Simulation summary

| Crystal | Symmetry | System | Method | Remark | Result | lab value |
|---|---|---|---|---|---|---|
| In5GaAl2P6Sb2 | Pm | - | PET-MAD-S 1.6 (machine-learned potential) | - | V/N 26 Å^3/atom | - |
| Ba2LaTaO6 | R-3 | biaxial ε∥ = +3%, (0001) plane | HSE06@PBE | - | theoretical minimum vertical band gap 5.143 eV | - |
| Rb3Bi | Fm-3m | under 2 GPa pressure | DFT (PBE) | - | electron band mass 0.08 m0 | - |
| SnAl2HfO6 | P4/mmm | - | r²SCAN+rVV10 | - | V/N 10 Å^3/atom | - |
| Ti2Nb3N5 | C2/m | - | PET-MAD-S 1.6 (machine-learned potential) | - | formation energy from the elements -1.5 eV per atom | - |
| CdTa2O6 | P42/mnm | - | DFT (LDA) | - | electron band mass 1.33 m0 | - |
| η-Fe2C | - | biaxial ε∥ = +1.5%, (100) plane | BLYP | - | density of states N(E) averaged over approximately EF ± 0.2 eV 0.821 states/eV per atom; electron spin polarization in an energy window around EF -54.22 %; highest spin magnetic moment among all atomic sites 1.608 Bohr magnetons | - |
| Mn2P2O7 | P21/c | - | DFT (LDA) | not the ground state | electron band mass 2.92 m0 | - |
| Nb3Mo3CuAl | R3 | - | MACE-MPA-0 (machine-learned potential) | - | formation energy from the elements -0.1 eV per atom | - |
| NiAs-type CrTe | P63/mmc | +2% uniaxial strain along [11-20] | MACE-MPA-0 (machine-learned potential) | - | strain energy Es 1.635 meV/atom; axial stress under uniaxial loading (tensile positive) 1.134 GPa | - |
| ZrVSi2 | Pmn21 | - | DFT (LDA) | - | unit cell dimension a 3.663 Å; b 6.410 Å; c 5.024 Å; ρ_calc 5.584 g/cm^3; average distance from each atom to its closest neighbor 2.476 Å; shortest center-to-vertex distance in the Zr coordination polyhedron 2.650 Å | - |
| BiFeO3 | R3m | - | DFT (LDA) | - | net magnetic moment μ 0.0 μB per atom | BiFeO3 (perovskite): saturation moment per atom 0.01 μB (in a saturating field, 5 K, weak ferromagnetism of canted antiferromagnet, epitaxial film, SQUID magnetometry) |
| ScHf4N5 | I4/m | -1% strain applied along the [110] axis | DFT (PBE) | - | theoretical bandgap energy 0.0 eV | - |
| cubic perovskite SrVO3 | - | spins antiparallel between neighbouring (111) planes | DFT (PBE) | - | V/N 11 Å^3/atom | SrVO3 (Pm-3m): volume 11.35 Å³/atom (diffraction) |
| Li16Nb2N8O | R-3 | - | HSE06@PBE | - | theoretical bandgap energy 4.6 eV | - |
| MgCdZn2S4 | P3m1 | biaxial ε∥ = +0.5%, (0001) plane | rVV10 | - | theoretical minimum vertical band gap 1.719 eV | - |
| CrCS | Pmn21 | +0.8% biaxial strain in the (001) plane | MACE-MPA-0 (machine-learned potential) | doubtful: it relaxed to a cell whose proportions differ from the given one's by over 8% | V/N 12 Å^3/atom | - |
| Y2Mn2S7 | Fd-3m | moments aligned ferromagnetically | DFT (PBEsol) | - | unit cell dimension a 11.92 Å; ρ_calc 4.014 g/cm^3; average distance from each atom to its closest neighbor 2.391 Å | - |
| rock-salt LaSb | Fm-3m | - | DFT (PBEsol) | without LO-TO splitting | maximum zone-center phonon frequency (no LO-TO splitting) 126 cm^-1 | - |
| CoPt2NiAl4 | Pm | - | MACE-MPA-0 (machine-learned potential) | - | V/N 13 Å^3/atom | - |
| CuBS2 | R3m | - | DFT (PBE) | - | unit cell dimension a 3.425 Å; c 17.64 Å; ρ_calc 3.848 g/cm^3; average distance from each atom to its closest neighbor 1.982 Å | - |
| W2CoPt | Pmm2 | - | DFT (r2SCAN) | - | density of states N(E) averaged over approximately EF ± 0.2 eV 0.534 states/eV per atom; Fermi velocity averaged over the Fermi surface 4.831 10⁵ m/s | - |
| In4PN3 | P-43m | - | DFT (PBE) | - | lowest optical phonon frequency at Γ (imaginary shown as negative) 93.87 cm^-1 | - |
| Ti3CN2 | P-3m1 | biaxial ε∥ = +0.5%, (0001) plane | GFN1-xTB (tight binding) | without LO-TO splitting | maximum zone-center phonon frequency (no LO-TO splitting) 494 cm^-1 | - |